Simulation summary

GeSi2N4 in Pm, neutral Ge vacancy (site 2 of 2), 28-atom cell, from the pure elements | SevenNet-l3i5 (machine-learned potential) | formation enthalpy: 8.56 eV
NaCl-type zinc monosulfide | r2SCAN | volume per atom: 16.2 Å^3/atom; vs measured: ZnS (4-layer polytype, P63mc): volume = 19.81 Å³/atom (diffraction)
MoSSe in P-6m2, Bi-for-Mo substitution (next to 6 S), 1 in every 8 substituted | r2SCAN+D3(BJ) | substitutional energy: 5.54 eV
Zn3Cd2S4Te in R3m | Stillinger-Weber (force field) | second-order elastic constant C44: 27.82 GPa | ν_VRH: 0.326 | v_L (polycrystal): 5.281 km/s | v_t (polycrystal): 2.683 km/s | Debye temperature derived from elastic moduli: 313.3 K
Al6SbP2As3 in P31m, (10-10) slab, 12.0 Å slab | PBE (remark: doubtful: it includes the strain energy of another functional's geometry) | γ_surf: 0.71 J/m2
gallium mononitride, (10-10) thin film, ~14 Å thick, outermost Ga replaced by In | HSE06@PBE | valence band maximum below the vacuum level: 5.56 eV
scheelite zirconium orthogermanate, neutral missing Zr atom, relative to the pure elements, supercell of 24 atoms | PBE (remark: doubtful: it includes the strain energy of another functional's geometry) | formation enthalpy: 16.58 eV
LaYNb2O8 in C2, Zr substituting for Nb (site 2 of 2), 10% Zr | r2SCAN | a: 7.223 Å | b-axis lattice constant: 11.25 Å | unit-cell edge length c: 5.166 Å | mean dopant-site bond length (CN = 4): 2.017 Å | volume change per atom: 0.186 %
CuAl in C2/m | LDA | average DOS within approximately ±0.2 eV of the Fermi level: 0.328 states/eV per atom
MgZnF4 in Cmmm, (100) surface, 13.4 Å film | PBE | electron affinity (EA): 4.70 eV
InMn2LiTe4 in I-42m, neutral missing Mn atom, simulation box of 32 atoms | PBE | total spin magnetic moment of the cell: 3 μB | maximum spin magnetic moment on a single atom: 4.024 μB
Al3PAs2 in I-4m2, (100) slab, 3.9 Å slab | r2SCAN (remark: doubtful: it includes the strain energy of another functional's geometry) | γ_surf: 0.74 J/m2
Fe3Mn2 in Fmmm, (010) slab, 7.8 Å slab | PBEsol | average nearest-neighbor distance: 2.350 Å | separation of the film's two opposite outermost atomic planes: 5.899 Å | closest atom–atom distance: 2.296 Å
CdAs2 in I4122 | PET-OMat-S+D3(BJ) (machine-learned potential) | volume per atom: 25.0 Å^3/atom
hafnium titanate in Pmn21, (100) slab, 5.8 Å slab | PBEsol | average nearest-neighbor distance: 1.836 Å | separation of the film's two opposite outermost atomic planes: 5.125 Å | closest atom–atom distance: 1.801 Å
SnAlY2Ge2 in C2/m | AM05 | average DOS within approximately ±0.2 eV of the Fermi level: 0.404 states/eV per atom
perovskite potassium trifluoronickelate | PBE | a: 4.057 Å; vs measured: a = 4.013 Å (perovskite, cubic or pseudocubic cell)
GaInSe2 in R3m, two-dimensional crystal, 2-layer-thick film | PET-OMat-S+D3(BJ) (machine-learned potential) | cleavage energy E_cl: 0.32 J/m2
GaAlSc4N6 in Cmmm | revTPSS | orientationally averaged effective hole mass (harmonic average): 0.341 m_0 | E_mix (ref. Sc2GaN3 and Sc2AlN3, both I4/mmm): 1.385 meV/atom
Sn2Cd2GeO8 in P-1, vanadium-for-Sn substitution, 1 in every 4 substituted | HSE06 | calculated ε(lowest unoccupied) − ε(highest occupied): 2.629 eV | total spin magnetic moment of the cell: 0.999 μB | maximum spin magnetic moment on a single atom: 1.020 μB
KCsS3 in Cmc21 | PBEsol | crystal density: 3.016 g/cm3 | average nearest-neighbor distance: 2.559 Å | a: 7.629 Å | b-axis lattice constant: 10.09 Å | unit-cell edge length c: 7.670 Å | mean bond length at the K site for 9-fold coordination: 3.412 Å
cubic strontium difluoride, (311) slab, 10.6 Å slab | r2SCAN | electron affinity (EA): 1.06 eV
Ti2Co3Al3 in R3m, (11-20) surface, 6.9 Å film | PBEsol | γ_surf: 1.53 J/m2
dilithium cuprate in Immm, (010) slab, 7.4 Å slab | r2SCAN | electron affinity (EA): 3.12 eV